Calculations on Hf2TiBi [Cmcm] with GGA-PBEsol yield a volume of 21.8 Å³/atom.
With r2SCAN meta-GGA, we obtain for N2 Sc1 Y1 [C2/m] (uniaxially strained by -3% along [010]) a lattice constant a of 5.807 Å, a lattice constant b of 9.718 Å, a lattice constant c of 5.790 Å, a density of 5.226 g/cm³, a mean distance to the nearest neighbour of 2.293 Å and a shortest distance from Y to its first shell of neighbours of 2.320 Å.
As measured, InGaS3 (P61) has a band gap of 2.73 eV (imaging spectroscopic ellipsometry). Calculations on InGaS3 [Cmc21] with HSE12 yield a calculated band gap of 3.14 eV.
Calculations on S4 Se1 Ti1 [P2/m] (at the lattice parameters of ZrSeS₄) with PET-OMAD-S+D3(BJ) (machine-learned potential) yield a shear modulus (Hill average) of 19.43 GPa, a Young's modulus (Hill average) of 44.65 GPa and a Poisson's ratio (Hill average) of 0.149.
Measurements on As3 Ba1 (C2/m) find a = 10.162 Å (quoted crystal data, on the paper's own axes). With r2SCAN meta-GGA, we obtain for As3 Ba1 [C2/m] (uniaxially strained by -1% along [001]) a lattice constant a of 10.24 Å, a lattice constant b of 7.854 Å, a lattice constant c of 6.037 Å, a density of 5.388 g/cm³, a mean distance to the nearest neighbour of 2.660 Å and a shortest distance from Ba to its first shell of neighbours of 3.275 Å.
With HSE06+BSE, we obtain for K2SeF2Cl4 [I4/mmm] a binding energy of the lowest direct exciton of 1.236 eV and an energy of the lowest bright exciton of 2.475 eV.
With r2SCAN meta-GGA, we obtain for Ag1 Al8 Ni1 Pt2 [P2/m] a density of states within about 0.4 eV of the Fermi level of 0.317 states/eV per atom.
With GGA-PBEsol, we obtain for Au3 Ga1 Te4 [I-42m] a density of states within about 0.2 eV of the Fermi level of 0.530 states/eV per atom, a shear modulus (Hill average) of 11.48 GPa, a Young's modulus (Hill average) of 32.41 GPa, an elastic constant C11 of 67.20 GPa, an elastic constant C12 of 57.62 GPa and an elastic constant C13 of 56.24 GPa.
With r2SCAN meta-GGA, we obtain for Fe6Cu3PdNi2 [P4/mmm] a formation energy of 0.03 eV/atom.
Calculations on As2 Cd1 La1 Li1 [P3m1] (under biaxial strain of +1.5% in the (0001) plane) with DFT-LDA yield a hole mass (harmonic mean over directions) of 0.228 m_e.
With WC, we obtain for VPd3 [Pm-3m] (+3% uniaxial strain along [001]) a magnetic moment of 0.32 μB/atom.
Calculations on Au2 Bi1 Sn1 [Pmmn] with PET-OMat-S (machine-learned potential) (remark: without LO-TO splitting) yield a highest zone-center phonon of 158 cm-1.
Calculations on Co2 Pd1 Si3 Ti3 [Amm2] with r2SCAN meta-GGA yield a reflectance at 589 nm of 54.11 %, a refractive index at 589 nm of 3.433, a refractive index at 193 nm of 1.920 and an extinction coefficient at 193 nm of 1.911.
Calculations on Al3 Ga2 N1 Sb4 [R3m] with GGA-PBEsol yield a calculated band gap of 0.00 eV.
Calculations on Cu2 Ni1 O2 [C2/c] (moments alternating up-down-up-down) with LDA+U yield a largest spin moment on one atom of 1.520 μB and an energy relative to the parallel start of 10.94 meV per Ni atom.
Calculations on Co3 Cu1 Mo3 [R3m] (at 16 gigapascals) with r2SCAN meta-GGA yield a magnetic moment of 0.62 μB/atom.
Calculations on Al1 H5 Na2 [P4/mmm] (under biaxial strain of +1.2% in the (110) plane) with EV93 yield an onset of strong absorption (10 per μm) of 5.380 eV, a reflectance at 589 nm of 6.943 %, a refractive index at 589 nm of 1.716, an extinction coefficient at 589 nm of 0.000, a refractive index at 193 nm of 2.492 and an extinction coefficient at 193 nm of 0.706.
Calculations on 2H-NbS₂ (uniaxially strained by -0.75% along [1-100]) with r²SCAN+D3(BJ) yield a volume of 19.0 Å³/atom.
With SevenNet-l3i5 (machine-learned potential), we obtain for Ce2 In1 Ni4 Si3 [P-4m2] a lowest optical phonon at the zone centre (negative if imaginary) of 49.07 cm⁻¹.
With r²SCAN50, we obtain for Be2 Hg1 S1 Se2 [Cmc2₁] a calculated band gap of 5.43 eV.
With GGA-PBEsol, we obtain for Al5 Ga1 Mn2 [Pbam] (remark: not the ground state) a transverse speed of sound in a polycrystal of 3.667 km/s and an elastic Debye temperature of 504.1 K.
With HSE06+D3, we obtain for C₆H₇N₃OS [P2₁/c] (at 4 gigapascals) a calculated smallest direct gap of 3.133 eV.
Calculations on Ba1 Ca1 Hf2 O6 [Fm-3m] with HSE06 hybrid DFT yield an electron effective mass of 0.48 m_e.
With ωB97X, we obtain for Ag3 Br1 Se3 Te1 [R3m] a calculated smallest direct gap of 6.211 eV.